Calculated properties

- rhombohedral ordered HgS0.5Te0.5 in R-3m, 3 GPa: GGA-PBEsol volume 23 Å³/atom
- tetragonal Ni3Pt3Fe2 in P4mm: EAM (force field) volume 12 Å³/atom
- Pb2Si4CGe5 in P3m1, at 1.5 GPa: r²SCAN+rVV10 volume 21 Å³/atom
- orthorhombic Al2SiO5 in Cmcm: MACE-MPA-0 (machine-learned potential) volume 9 Å³/atom [observed: Al2SiO5 (P-1): volume 9.19 Å³/atom (diffraction)]
- 4H-silicon: CHGNet 0.3.0 (machine-learned potential) volume 20 Å³/atom [observed: Si (Fd-3m): volume 20.02 Å³/atom (diffraction)]
- rhombohedral ordered Sn0.3Ge0.6Si0.1 in R3m, biaxial ε_∥ = +0.5%, (0001) plane: DFT-LDA volume 26 Å³/atom
- tetragonal titanium aluminide in P4/nmm, +1% axial strain in the [110] direction: PET-MAD-S 1.6 (machine-learned potential) (remark: doubtful: it relaxed to a cell whose proportions differ from the given one's by over 8%) volume 17 Å³/atom
- cubic SZO in Pm-3m, 4.5 GPa: MACE-MPA-0 (machine-learned potential) volume 14 Å³/atom [observed: SrZrO3 (Pnma) at ambient pressure: volume 13.79 Å³/atom (diffraction)]
- spinel CdY2S4, 1 GPa: GGA-PBEsol volume 24 Å³/atom
- Ge2SiC in P-6m2, at 4 GPa: GFN1-xTB (tight binding) (remark: doubtful: it relaxed to a cell whose proportions differ from the given one's by over 8%) volume 17 Å³/atom
- CrB-type YGe in Cmcm: GGA-PBEsol volume 23 Å³/atom
- tetragonal CdCaO2 in P4/mmm: PW91+U volume 15 Å³/atom
- orthorhombic WHfO4 in Pmn21: GGA-PBE volume 12 Å³/atom
- Li3SrAlTe4 in P-43m: DFT-LDA volume 30 Å³/atom
- tetragonal Au2YSi2 in I4/mmm: GGA-PBE volume 19 Å³/atom
- Pd6ZnBBi in P-6: GGA-PBEsol volume 15 Å³/atom
- tetragonal In2Co9Ho in P4/mbm: GGA-PBE volume 14 Å³/atom
- trigonal ordered Ga0.5Al0.5N in P3m1: r²SCAN volume 11 Å³/atom
- 4H-GeC in P63mc: SCAN volume 12 Å³/atom
- Ge5S2Se3 in R-3m: PET-OMat-S (machine-learned potential) volume 22 Å³/atom
- FeSi in P63/mmc, started as wurtzite: vdW-DF (remark: doubtful) volume 17 Å³/atom
- orthorhombic Sb2AsClI2 in Pmc21: DFT-LDA volume 30 Å³/atom
- triclinic ordered Cd0.25Zn0.75O in P1, P1-type order, 42% pairs of dissimilar atoms: GGA-PBEsol volume 13 Å³/atom
- tetragonal MnMgSb2 in P4/nmm: PET-OMat-S (machine-learned potential) volume 22 Å³/atom
- tetragonal ordered Mg0.5Zn0.5O in P-4m2, biaxial ε_∥ = +1%, (001) plane: DFT-LDA volume 12 Å³/atom
- SiC in P63/mmc: GGA-PBEsol volume 8 Å³/atom [observed: SiC (R3m): volume 10.33 Å³/atom (diffraction)]
- La3YAl4O12 in Im-3m, at 3 GPa: GGA-PBEsol volume 10 Å³/atom
- hexagonal Pt2Ge in P63/mmc: GGA-PBE volume 16 Å³/atom
- tetragonal RuPtGeSi in P4mm: GGA-PBEsol volume 14 Å³/atom
- magnesium aluminum oxide spinel in Fd-3m: DFT-LDA volume 9 Å³/atom [observed: volume 9.42 Å³/atom (diffraction)]
- wurtzite SiGe in P63mc, -1.2% uniaxial strain along [11-20]: GFN1-xTB (tight binding) volume 23 Å³/atom
- HfMoSi in Pnma: SevenNet-l3i5 (machine-learned potential) volume 17 Å³/atom